Simulation summary

cubic KCsO (space group F-43m) ((111)-plane biaxial strain: +1.6%, cell clamped out of plane) was studied in PBE0, where its theoretical minimum direct band gap equals 4.504 eV.
Measurements on AlGa2N3 (alloy, P63mc) find a band gap of 4.09 eV (film, photoluminescence peak). orthorhombic AlGa2N3 (space group Immm) was studied in HSE06@PBE, where its theoretical minimum direct band gap equals 2.623 eV.
AuBr (space group P42/ncm) (-4.5% uniaxial strain along [100], other dimensions held) was studied in vdW-DF-cx, where its theoretical minimum direct band gap equals 1.300 eV.
When In0.8Al0.2P (P63mc) is measured, the band gap is 1.8 eV (nanostructure, 300 K, broad cathodoluminescence peak assigned to the shell). Within PBE, rhombohedral ordered In0.8Al0.2P (space group R3m) (-2.4% equibiaxial strain in (10-10)) is found to have a theoretical minimum direct band gap of 0.846 eV.
Within LDA, a 2D sheet of Sb2SeTe2 (uniaxial ε = +1% along the shortest lattice translation) is found to have a theoretical minimum direct band gap of 0.875 eV.
Within PBE, trigonal Al3P2As (space group P3m1) (under uniaxial strain of -1.2% in the [0001] direction) is found to have a theoretical minimum direct band gap of 2.305 eV.
otavite (cadmium carbonate) was studied in HSEsol, where its theoretical minimum direct band gap equals 5.294 eV.
layered lithium cobalt oxide (+4.5% strain along the [0001] axis, no transverse cell relaxation) was studied in revPBE, where its theoretical minimum direct band gap equals 1.020 eV.
orthorhombic Nb2Pd3S8 (space group Pbam) was studied in r2SCANh, where its theoretical minimum direct band gap equals 1.505 eV.
When TlInS2 (monoclinic layered, C2/c) is measured, the smallest direct gap is 2.28 eV (300 K, optical measurements). Within HSE06@PBE, TlSe-type thallium indium disulfide (space group I4/mcm) is found to have a theoretical minimum direct band gap of 1.420 eV.
When BP (F-43m) is measured, the smallest direct gap is 4.25 eV (film, photo- and electroreflectance). wurtzite boron phosphide (space group P63mc) was studied in HSE06, where its theoretical minimum direct band gap equals 3.671 eV.
Within SCAN, tetragonal BaLi4N2 (space group I41/amd) is found to have a theoretical minimum direct band gap of 1.306 eV.